DFT results

When Pb2CGe [P3m1, trigonal] is calculated with DFT (PBE), the crystallographic density Dx is 8.057 g/cc, the mean nearest-neighbour (NN) spacing is 2.447 Å, the lattice parameter a is 4.099 Å, the c is 7.068 Å and the d_avg (Pb site to first-shell neighbours) is 2.420 Å.
When NaInBr4 [P3m1] (-1.5% uniaxial strain along [11-20], other dimensions held) is calculated with PBE+D3(BJ), the mean nearest-neighbour (NN) spacing is 2.860 Å, the shortest bond length from Br to its first coordination sphere is 2.827 Å and the largest Br–ligand distance in the first coordination shell is 3.294 Å.
When V2Ti2CN [Pm, monoclinic] is calculated with rev-vdW-DF2, the density of states within about 0.2 eV of the Fermi energy is 0.588 states/eV per atom.
We ran PBEsol+U on MgZn3S4 [R-3m, rhombohedral] and found that its computed band gap is 0.45 eV. As measured, Zn0.75Mg0.25S (alloy, P63mc) has a band gap of 3.95 eV (film, 300 K, optical transmission).
When MgTiAgTl [F-43m, cubic] is calculated with PET-OMat-S (machine-learned potential), the formation enthalpy is 0.06 eV per atom.
We ran GFN1-xTB (tight binding) on Mo3NbS4Se4 [P3m1, trigonal] (remark: doubtful: it relaxed to a cell whose proportions differ from the given one's by over 8%) and found that its density of states within about 0.4 eV of the Fermi energy is 0.300 states/eV per atom.
When FeGe2SeTe2 [P3m1, trigonal] is calculated with DFT-LDA (remark: not the ground state; doubtful), the cell volume per atom is 20.7 Å³/atom.
When In7P3Sb4 [Imm2, orthorhombic] is calculated with PBEsol+D3(BJ), the cell volume per atom is 30.0 Å³/atom.
When PbSnS2 [P4/mmm] (on the lattice of PbSnSe2) is calculated with DFT (PBE), the mean nearest-neighbour (NN) spacing is 3.065 Å and the average nearest-neighbor distance at the 6-coordinate S site is 3.067 Å.
When cuprite (cuprous oxide) (-1.2% biaxial strain in the (110) plane) is calculated with DFT (PBEsol), the cell volume per atom is 12.6 Å³/atom. Experimentally, unstrained Cu2O (Pn-3m) has a volume of 12.96 Å³/atom (diffraction).
When Zn2SSe [R3m, rhombohedral] is calculated with vdW-DF-C09, the computed band gap is 1.59 eV.
We ran DFT (PBE) on LiAgF2 [R-3m, rhombohedral] and found that its cell volume per atom is 12.6 Å³/atom.
When TaMoS3Se [P3m1, trigonal] is calculated with PBE+D3(BJ), the cell volume per atom is 18.6 Å³/atom.
We ran rev-vdW-DF2 on SnPb4S4Se [R3m, rhombohedral] and found that its crystallographic density Dx is 7.191 g/cc, its mean nearest-neighbour (NN) spacing is 2.972 Å, its lattice parameter a is 4.225 Å and its c is 51.74 Å.
When Al2PSb [R-3m] is calculated with DFT-LDA, the frequency of the lowest Γ-point optical mode (negative values denote imaginary frequencies) is 112.2 cm-1.
When rocksalt calcium oxide (at 6 GPa) is calculated with GW (G0W0 from PBE), the computed band gap is 5.93 eV. Measurements on CaO (rocksalt, Fm-3m) at ambient pressure find a band gap of 6.9 eV.
When WMo3SeTe7 [Pm, monoclinic] (-0.5% uniaxial strain along [100]) is calculated with PBE+D3(BJ), the computed band gap is 0.00 eV.
When CuHgCl4 [P-4m2, tetragonal] is calculated with PBE+D3 (remark: doubtful: it includes the strain energy of another functional's geometry), the formation enthalpy is -0.52 eV per atom.
When 2H-tungsten diselenide (-1.5% biaxial strain in the (0001) plane) is calculated with MACE-MPA-0+D3(BJ) (machine-learned potential), the cell volume per atom is 20.1 Å³/atom. Measurements on unstrained WSe2 (P63/mmc) find a volume of 20.15 Å³/atom (diffraction).
We ran PBE0 on 2H-copper indium oxide (+1.2% shear strain between [11-20] and [0001]) and found that its computed lowest direct band-gap energy E_dir is 3.185 eV.
We ran DFT (PBE) on Mn3Co5C2 [P4/mbm, tetragonal] and found that its lattice parameter a is 8.621 Å and its c is 2.740 Å.
When W3PtS2Se6 [P3m1, trigonal] is calculated with PBE+D3(BJ), the second-order elastic constant C33 is 61.58 GPa, the second-order elastic constant C44 is 20.02 GPa and the Poisson's ratio (Hill) is 0.214.
When an atomically thin sheet of VSn2S6 (+1% biaxial strain in its plane) is calculated with DFT (PBEsol) (remark: doubtful), the computed band gap is 0.00 eV.
When PbHfO3 (lead hafnate) [I4/m, tetragonal] is calculated with DFT (PBEsol), the crystallographic density Dx is 8.687 g/cc, the mean nearest-neighbour (NN) spacing is 2.013 Å, the lattice parameter a is 12.98 Å, the c is 3.934 Å and the d_avg (Pb site to first-shell neighbours) is 2.228 Å.